DFT results

| formula | symmetry | case | theory | remark | result | expt. |
|---|---|---|---|---|---|---|
| BrH₂ISr₂ | P4mm, #99 | - | GW (G0W0@r²SCAN) | - | computed largest energy gap near the Fermi level 5.521 eV; computed energy of the lowest unoccupied state relative to the highest occupied state 5.521 eV | - |
| Al₃As₂InSb₂ | P4̄m2, #115 | - | evGW0@r²SCAN | - | computed largest energy gap near the Fermi level 1.531 eV; computed energy of the lowest unoccupied state relative to the highest occupied state 1.531 eV | - |
| CsK2Au3Sb2 | R-3m | Na substituting for Cs, 1 in 4 | HSE06 | - | computed largest energy gap near the Fermi level 1.480 eV; computed energy of the lowest unoccupied state relative to the highest occupied state 1.480 eV | - |
| Hg₂Se₅Zn₃ | Cm, #8 | - | HSEsol | - | computed largest energy gap near the Fermi level 1.089 eV; computed energy of the lowest unoccupied state relative to the highest occupied state 1.089 eV | - |
| CdP₂Si chalcopyrite | - | Pt incorporated on the Cd sublattice, 1 in every 10 substituted | SCAN+rVV10 | - | computed largest energy gap near the Fermi level 0.676 eV; computed energy of the lowest unoccupied state relative to the highest occupied state 0.676 eV | undoped CdP2Si (I-42d): band gap 2.2 eV |
| Cl₄MnRb₂ | I4/mmm, #139 | O incorporated on the Cl sublattice (next to 1 Mn), 1 in every 16 substituted | RS-DDH | - | computed largest energy gap near the Fermi level 4.528 eV; computed energy of the lowest unoccupied state relative to the highest occupied state 4.528 eV; M_tot per cell 1 Bohr magnetons; maximum local spin moment 4.603 Bohr magnetons | - |
| MgCu2SiSe4 | Pmn21 | Fe substituting for Mg, 1 in 8 | HSE06 | - | computed largest energy gap near the Fermi level 2.092 eV; computed energy of the lowest unoccupied state relative to the highest occupied state 2.092 eV; M_tot per cell 4 Bohr magnetons; maximum local spin moment 3.587 Bohr magnetons | - |
| LiO₆ScTi₂ | R3, #146 | - | HSE06 | - | computed largest energy gap near the Fermi level 4.996 eV; computed energy of the lowest unoccupied state relative to the highest occupied state 4.996 eV | - |
| Mg2Cd2HgTe5 | C2 | neutral Te-on-Cd antisite, 30-atom cell | HSE06 | - | computed largest energy gap near the Fermi level 1.589 eV; computed energy of the lowest unoccupied state relative to the highest occupied state 1.589 eV | - |
| PtS₃SeTi | Cm, #8 | - | HSE06+D3(BJ) | - | computed largest energy gap near the Fermi level 0.983 eV; computed energy of the lowest unoccupied state relative to the highest occupied state 0.983 eV | - |
| MgSe₃TeZn₃ | R3m, #160 | Cu incorporated on the Zn sublattice (site 3 of 3), 1 in every 12 substituted | r2SCAN | doubtful: the moment doesn't fit the electron count, so bands are partly filled on this k-mesh | computed largest energy gap near the Fermi level 0.924 eV; computed energy of the lowest unoccupied state relative to the highest occupied state 0.000 eV | - |
| Si | Ia-3 | C substituting for Si, 1 in 64 | M06-SX | - | computed largest energy gap near the Fermi level 0.301 eV; computed energy of the lowest unoccupied state relative to the highest occupied state 0.301 eV | undoped Si (BC8, Ia-3): band gap 0.03 eV (direct) |
| F₈SnSr₂ | C2/m, #12 | - | SOGGA11 | - | computed largest energy gap near the Fermi level 5.404 eV; computed energy of the lowest unoccupied state relative to the highest occupied state 5.404 eV | - |
| GeO₃Zn ilmenite | - | Ag incorporated on the Ge sublattice, 1 in every 8 substituted | HSE06 | doubtful: the run may have ended in a false, metastable or unconverged electronic or spin state | computed largest energy gap near the Fermi level 1.821 eV; computed energy of the lowest unoccupied state relative to the highest occupied state 0.911 eV | - |
| O₇P₂Pd₂ | C2/c, #15 | Cu incorporated on the Pd sublattice (site 2 of 2), 1 in every 8 substituted | HISS | - | computed largest energy gap near the Fermi level 4.139 eV; computed energy of the lowest unoccupied state relative to the highest occupied state 4.139 eV; M_tot per cell 1 Bohr magnetons; maximum local spin moment 0.830 Bohr magnetons | - |
| H₄Na₂Pd | I4/mmm, #139 | - | evGW0@r²SCAN | - | computed largest energy gap near the Fermi level 4.178 eV; computed energy of the lowest unoccupied state relative to the highest occupied state 4.178 eV | - |
| Cd3ZnSe3Te | Pm | neutral Se vacancy (site 1 of 3), 32-atom cell | r2SCAN | - | computed largest energy gap near the Fermi level 1.696 eV; computed energy of the lowest unoccupied state relative to the highest occupied state 1.696 eV | - |
| InGa2AlAs4 | I-4 | neutral Ga vacancy (site 1 of 2), 32-atom cell | mTASK | - | computed largest energy gap near the Fermi level 1.646 eV; computed energy of the lowest unoccupied state relative to the highest occupied state 0.000 eV | - |
| Al₄As₅In₄P₃ | Cm, #8 | neutral In monovacancy (site 4 of 4), 32-site supercell | r2SCAN | doubtful: the moment doesn't fit the electron count, so bands are partly filled on this k-mesh | computed largest energy gap near the Fermi level 0.890 eV; computed energy of the lowest unoccupied state relative to the highest occupied state 0.000 eV | - |
| GeHfO₄ | P4/nbm, #125 | neutral Ge monovacancy, 48-site supercell | optB88-vdW | - | computed largest energy gap near the Fermi level 2.722 eV; computed energy of the lowest unoccupied state relative to the highest occupied state 0.000 eV | - |
| PbS₄Sn₂Zn | P1, #1 | Ga incorporated on the Zn sublattice, 1 in every 4 substituted | HSE06 | - | computed largest energy gap near the Fermi level 1.446 eV; computed energy of the lowest unoccupied state relative to the highest occupied state 0.000 eV | - |
| MgZn7S7Te | P1 | neutral S vacancy (site 5 of 7), 32-atom cell | r²SCAN+SOC | - | computed largest energy gap near the Fermi level 1.814 eV; computed energy of the lowest unoccupied state relative to the highest occupied state 1.814 eV | - |
| Cu2CdO4 | I41/a | Se substituting for O, 12.5% Se | HSE06 | - | computed largest energy gap near the Fermi level 1.166 eV; computed energy of the lowest unoccupied state relative to the highest occupied state 1.166 eV | - |
| BO₃Sb | - | P incorporated on the Sb sublattice in a sheet, 1 in every 6 substituted | HISS | - | computed largest energy gap near the Fermi level 5.324 eV; computed energy of the lowest unoccupied state relative to the highest occupied state 5.324 eV | - |